r²SCAN gives CuGa5Te8 in P-42m a theoretical largest gap near EF of 0.591 eV and a theoretical occupied-unoccupied gap of 0.591 eV.

r²SCAN gives neutral Kr in an interstitial position (Kr_i) in RbLiTeCl6 in No. 149 (simulation box of 27 atoms) a theoretical largest gap near EF of 3.110 eV and a theoretical occupied-unoccupied gap of 3.110 eV.

HSE predicts that a neutral W-on-Zr antisite defect (WZr) in ZrW2O8 in No. 31 (simulation box of 44 atoms) has a theoretical largest gap near EF of 3.018 eV, a theoretical occupied-unoccupied gap of 1.307 eV, a total magnetic moment per cell of 2 Bohr magnetons and a largest on-site spin moment of 0.955 Bohr magnetons. Measurements on undoped ZrW2O8 (P213) find a band gap of 4.0 eV.

GGA-PBEsol predicts that a Sb-for-Si substitution (SbSi) (site 2 of 3) in ordered Ge0.125Si0.875 in No. 121 (1/28 substitution) has a theoretical largest gap near EF of 0.355 eV and a theoretical occupied-unoccupied gap of 0.000 eV.

HSE gives a S-for-P substitution (SP) in K2NaInP2 in No. 15 (1/8 substitution) (remark: doubtful: the moment doesn't fit the electron count, so bands are partly filled on this k-mesh) a theoretical largest gap near EF of 1.461 eV, a theoretical occupied-unoccupied gap of 0.000 eV, a total magnetic moment per cell of 0.750 Bohr magnetons and a largest on-site spin moment of 0.125 Bohr magnetons.

r²SCAN gives Ir substituting for Bi in Bi2Si3O9 in P63/m (1 in 4) a theoretical largest gap near EF of 2.140 eV and a theoretical occupied-unoccupied gap of 2.140 eV.

optB86b-vdW gives a Pt-for-Ga substitution (PtGa) in wolframite-type GaTaO4 (25% Pt substitution) a theoretical largest gap near EF of 1.228 eV and a theoretical occupied-unoccupied gap of 0.000 eV. In the lab, undoped GaTaO4 (P2/c) shows a band gap of 4.61 eV (powder, diffuse reflectance).

B3PW91 gives a Fe-for-Ga substitution (FeGa) in TlSe-type In0.5Ga0.5Te (1/8 substitution) a theoretical largest gap near EF of 0.687 eV, a theoretical occupied-unoccupied gap of 0.687 eV and a largest on-site spin moment of 3.486 Bohr magnetons.

HSE predicts that a neutral vacant In site (VIn) (next to 4 As) in In2Al4As3Sb3 in No. 156 (simulation box of 48 atoms) (remark: doubtful: the moment doesn't fit the electron count, so bands are partly filled on this k-mesh) has a theoretical largest gap near EF of 0.495 eV, a theoretical occupied-unoccupied gap of 0.000 eV, a total magnetic moment per cell of 2 Bohr magnetons and a largest on-site spin moment of 0.325 Bohr magnetons.

HSE predicts that a Rh-for-Si substitution (RhSi) in Bi4Si3O12 in No. 220 (1/6 substitution) (remark: doubtful) has a theoretical largest gap near EF of 2.317 eV. In the lab, undoped Bi4Si3O12 (I-43d) shows an optical gap of 4.35 eV (single crystal, transmission cut-off wavelength).

HSE predicts that a Zn-for-Ag substitution (ZnAg) in Ag2Hg7P8Br6 in No. 12 (1/4 substitution) has a theoretical largest gap near EF of 1.178 eV and a theoretical occupied-unoccupied gap of 0.000 eV.

r²SCAN gives CsCaP in No. 129 a theoretical largest gap near EF of 1.907 eV and a theoretical occupied-unoccupied gap of 1.907 eV.

DD-PBE0 predicts that a S-for-O substitution (SO) in Ba2OTe in No. 129 (1/8 substitution) has a theoretical largest gap near EF of 2.812 eV and a theoretical occupied-unoccupied gap of 2.812 eV. In experiments on undoped Ba2OTe (P4/nmm), the band gap is 2.93 eV (single crystal, optical absorption edge).

PBEsol0 gives MgTa2N4 in No. 63 a theoretical largest gap near EF of 1.835 eV and a theoretical occupied-unoccupied gap of 1.835 eV.

HSE gives a Cd-for-Hf substitution (CdHf) in tetragonal SrHfO3 in No. 140 (1/6 substitution) a theoretical largest gap near EF of 4.513 eV, a theoretical occupied-unoccupied gap of 0.000 eV, a total magnetic moment per cell of 2 Bohr magnetons and a largest on-site spin moment of 0.351 Bohr magnetons. When undoped SrHfO3 (cubic perovskite, Pm-3m) is measured, the band gap is 6.1 eV.

GGA-PBEsol predicts that RbKAg2Te2 in No. 164 has a theoretical largest gap near EF of 0.442 eV and a theoretical occupied-unoccupied gap of 0.442 eV.

HSE gives a 2D sheet of Ti2TeSe6 a theoretical largest gap near EF of 0.915 eV and a theoretical occupied-unoccupied gap of 0.915 eV.

HSE12s predicts that Cr substituting for Bi in Bi4Ge3O12 in I-43d (1 in 8) has a theoretical largest gap near EF of 4.361 eV, a theoretical occupied-unoccupied gap of 4.361 eV, a total magnetic moment per cell of 3 Bohr magnetons and a largest on-site spin moment of 2.559 Bohr magnetons. Experiment gives undoped Bi4Ge3O12 (eulytite, I-43d) a band gap of 4.1 eV (298 K, approximate).

GGA-PBEsol predicts that Bi substituting for Te (site 2 of 2) in TaTe2H in R3m (1 in 32) (remark: doubtful: the moment doesn't fit the electron count, so bands are partly filled on this k-mesh) has a theoretical largest gap near EF of 0.844 eV and a theoretical occupied-unoccupied gap of 0.000 eV.

HSE predicts that an I-for-Se substitution (ISe) in Ag3NO3Se in No. 161 (1/4 substitution) has a theoretical largest gap near EF of 1.556 eV and a theoretical occupied-unoccupied gap of 0.000 eV.

HSE predicts that K2LiBO3 in P1 has a theoretical largest gap near EF of 5.388 eV and a theoretical occupied-unoccupied gap of 5.388 eV.

HISS predicts that Cu2HgSiS2Se2 in C2 has a theoretical largest gap near EF of 1.819 eV and a theoretical occupied-unoccupied gap of 1.819 eV.

GGA-PBEsol gives a neutral Te interstitial in RaMnTeO6 in P312 (27-atom cell) a theoretical largest gap near EF of 0.907 eV and a theoretical occupied-unoccupied gap of 0.000 eV.

Hartree-Fock predicts that InGaZnO4 in No. 160 has a theoretical largest gap near EF of 11.94 eV and a theoretical occupied-unoccupied gap of 11.94 eV. Experiment gives InGaZnO4 (R-3m) a band gap of 3.27 eV (powder, optical gap).